First-principles data

Q: What does PBEsol give for Heusler SnFeRu₂?
A: The cell volume per atom is 14.5 Å3/atom.
In the lab, SnFeRu2 (Fm-3m) shows a volume of 14.91 Å³/atom (diffraction).

Task: estimate the PBEsol result for monoclinic In₂ZnTe₃Se [Cm].
Answer: cell volume per atom 31.4 Å3/atom

Task: estimate the PBEsol result for rhombohedral AlScY₂N₄ [R3m].
Answer: cell volume per atom 12.0 Å3/atom

Q: What does PET-MAD-S 1.6 (machine-learned potential) give for Pb4SeS3 [Pm-3m]?
A: The cell volume per atom is 27.5 Å3/atom.

Q: What does PBE give for AlNO4 [I-4]?
A: The cell volume per atom is 11.3 Å3/atom.

Q: What does PBE give for orthorhombic PdKCsBr₄ [Pmmm]?
A: The cell volume per atom is 40.4 Å3/atom.

Task: estimate the r2SCAN result for anatase hafnium dioxide [I4₁/amd].
Answer: cell volume per atom 13.8 Å3/atom
In the lab, HfO2 (P21/c) shows a volume of 11.53 Å³/atom (diffraction).

Q: What does SevenNet-l3i5 (machine-learned potential) give for NiCu [P-6m2]?
A: The cell volume per atom is 11.2 Å3/atom.

Q: What does PBE give for monoclinic CoFeW₄B₄ [C2/m]?
A: The cell volume per atom is 10.4 Å3/atom.

Q: What does revPBE+D3(BJ) give for orthorhombic RbBC₇ [Amm2]?
A: The cell volume per atom is 14.0 Å3/atom.

Task: estimate the PET-OMat-S (machine-learned potential) result for SnBiSbTe4 [P2].
Answer: cell volume per atom 36.3 Å3/atom

Q: What does PBEsol give for cubic InAl₃P₄ [P-43m]?
A: The cell volume per atom is 21.6 Å3/atom.

Task: estimate the PBEsol result for orthorhombic HfC (hafnium monocarbide) [Immm].
Answer: cell volume per atom 12.2 Å3/atom

Q: What does MACE-MPA-0 (machine-learned potential) give for Fe5Ni2 [C2/m]?
A: The cell volume per atom is 11.6 Å3/atom.

Q: What does PBE give for MnCoAlIn [Imma]?
A: The cell volume per atom is 14.4 Å3/atom.

Task: estimate the PBE result for monoclinic SiGe₃O₈ [C2].
Answer: cell volume per atom 15.6 Å3/atom

Q: What does PBE give for InGa3Al2As5N [Cm]?
A: The cell volume per atom is 22.2 Å3/atom.

Q: What does MEAM (force field) give for fcc calcium [Fm-3m]?
A: The cell volume per atom is 43.4 Å3/atom.
Experimentally, Ca (Fm-3m) has a volume of 43.93 Å³/atom (298 K, diffraction).

Q: What does r2SCAN give for orthorhombic W₂ZrN₃ [Cmc2₁]?
A: The cell volume per atom is 10.8 Å3/atom.

Task: estimate the PBEsol result for cubic BiPt₄La₄Sb₃ [P-43m].
Answer: cell volume per atom 26.1 Å3/atom

Task: estimate the PET-OMat-S (machine-learned potential) result for cubic Zn₃MgSe₄ [Pm-3m].
Answer: cell volume per atom 19.8 Å3/atom

Task: estimate the PET-OMat-S (machine-learned potential) result for CdHgTe2 [P3m1].
Answer: cell volume per atom 36.7 Å3/atom

Task: estimate the PET-MAD-S 1.6 (machine-learned potential) result for KNaPbP2 [P-4m2].
Answer: cell volume per atom 32.2 Å3/atom

Task: estimate the PET-MAD-S 1.6 (machine-learned potential) result for trigonal SnPb₂SSe₂ [P3m1].
Answer: cell volume per atom 28.0 Å3/atom

Task: estimate the MACE-MPA-0 (machine-learned potential) result for tetragonal NiFeMn [I4mm].
Answer: cell volume per atom 11.4 Å3/atom

Q: What does SevenNet-0 (machine-learned potential) give for orthorhombic SnSi₂Ge₃ [Imm2]?
A: The cell volume per atom is 24.1 Å3/atom.

Task: estimate the PET-OMat-S+D3(BJ) (machine-learned potential) result for Rh2O3 [R-3c].
Answer: cell volume per atom 10.6 Å3/atom

Q: What does PET-OMat-S+D3(BJ) (machine-learned potential) give for ZnY₂S₄ thiospinel?
A: The cell volume per atom is 23.1 Å3/atom.

Q: What does rev-vdW-DF2 give for hexagonal BN (boron nitride) [P-6m2]?
A: The cell volume per atom is 8.8 Å3/atom.
As measured, BN (F-43m) has a volume of 5.91 Å³/atom (diffraction).

Task: estimate the r2SCAN result for orthorhombic calcium chloride [Pnnm].
Answer: cell volume per atom 28.1 Å3/atom
In experiments on it, the volume is 28.09 Å³/atom (diffraction).

Q: What does PET-OMat-S (machine-learned potential) give for hcp Hf [P63/mmc]?
A: The cell volume per atom is 22.4 Å3/atom.
In experiments on it, the volume is 22.38 Å³/atom (diffraction).

Task: estimate the PBE result for tetragonal SnS₂ (tin(IV) sulfide) [I-42d].
Answer: cell volume per atom 30.7 Å3/atom